* La3Si (I4/mmm): DFT (PBE) E_form -0.24 eV per atom
* CaSi2B2O8 (Pnma): DD-r2SCANH DD-r2SCANH minimum direct gap minus fundamental gap 0.00 eV
* Ni2NbSe6 (P-3m1): r2SCAN+rVV10 D_calc 6.40 g/cm³, decomposition energy (negative if stable) 37 meV/atom, cohesive energy of the solid 4.18 eV per atom, electronic DOS g(E_F) 0.49 per eV per atom
* La2Ru (Pnnm), (010) surface: DFT (PBE) E_surf 0.81 J/m^2
* Zr2BeAs2 (P-6m2): DFT (PBE) D_calc 6.57 g/cm³, decomposition energy (negative if stable) 96 meV/atom, cohesive energy of the solid 5.26 eV per atom, electronic DOS g(E_F) 0.28 per eV per atom
* YAgGe (P-62m): DFT (PBE) average volume per atom 20.9 Å3/atom
* GdCuSi (P-6m2): DFT (r2SCAN) D_calc 7.16 g/cm³, decomposition energy (negative if stable) 14 meV/atom, cohesive energy of the solid 4.86 eV per atom, electronic DOS g(E_F) 0.41 per eV per atom
* CeAgSi (P-62m): DFT (r2SCAN) magnetic moment per atom 0.00 μ_B/atom
* NdScTe3 (R3c): DFT (r2SCAN) E_form -1.51 eV per atom
* ZnTe doped to 10^17.4 cm⁻³ with phosphorus, grown at 1000 °C in 10^0 bar of hydrogen with the anion chemical potential a fraction 0.5 of the way from the anion-poor to the anion-rich limit, and subsequently annealed at 400 °C: VASP (PBEsol with hybrid band edges) (remark: in holes, at the solubility limit) log10 of the doping limit in cm⁻³ 19.15
* K2SnTe2 (Pnma): r2SCAN+rVV10 average volume per atom 42.5 Å3/atom
* BaPdP (P21/c): DFT (r2SCAN) average volume per atom 25.3 Å3/atom
* SrPd5 (P6/mmm), (21-31) face: DFT (r2SCAN) E_surf 1.42 J/m^2
* BaRh2B2 (Fddd): DFT (r2SCAN) E_form -0.53 eV per atom
* K3Nb3O6(BO3)2 (P31m), (10-11) surface: r2SCAN+rVV10 (remark: may be polar) E_surf 1.27 J/m^2
* Na4MgMo3O12 (Ia-3), H(i): DFT (r2SCAN) binding energy of an extra hydrogen atom to the host lattice -1.05 eV, volume change on inserting one H atom 9.9 Å^3, change in total magnetic moment of the cell on adding one H atom 1 Bohr magnetons
* lanarkite-type dilead molybdate, Tl(Pb): r2SCAN, against HSE06's band edges E_C − E_D 2.51 eV, defect acceptor level above the valence band edge 1.27 eV, distance of the deepest charge transition level from the closer band edge 1.27 eV
* LaCuSi (P63/mmc), (10-12) face: DFT (r2SCAN) work function φ 3.33 eV
* HfSeS (P2/m), (101) face: r2SCAN+rVV10 ionization energy 6.12 eV
* Rh2InGe (Pmmn): DFT (PBEsol) E_form -0.45 eV per atom
* LiCuO2 (C2/m), pH: 7: a Pourbaix diagram (r2SCAN+rVV10, with tabulated energies of ions and oxides) Pourbaix decomposition energy at pH 7 and 1.23 V 0.21 eV per atom, fraction of non-O, non-H atoms dissolved or released as gas at pH 7 and 1.23 V 50 %, PBR based on oxygen-containing solid products (pH 7, 1.23 V) 0.6
* hafnium silicon telluride (HfSiTe) (Cmcm): DFT (PBE) E_form -0.71 eV per atom
* GaSb doped to 10^20.1 cm⁻³ with zinc, grown at 700 °C in 10^−1 bar of hydrogen with the anion chemical potential a fraction 0.8 of the way from the anion-poor to the anion-rich limit, and subsequently annealed at 400 °C: HSE (33% exact exchange) with PBEsol spin-orbit shift acceptor ionization energy 0.0106 eV
* molybdenite (molybdenum disulphide) (P63/mmc): r2SCAN+rVV10 average volume per atom 18.1 Å3/atom [experimental value: volume = 17.73 Å³/atom (diffraction)]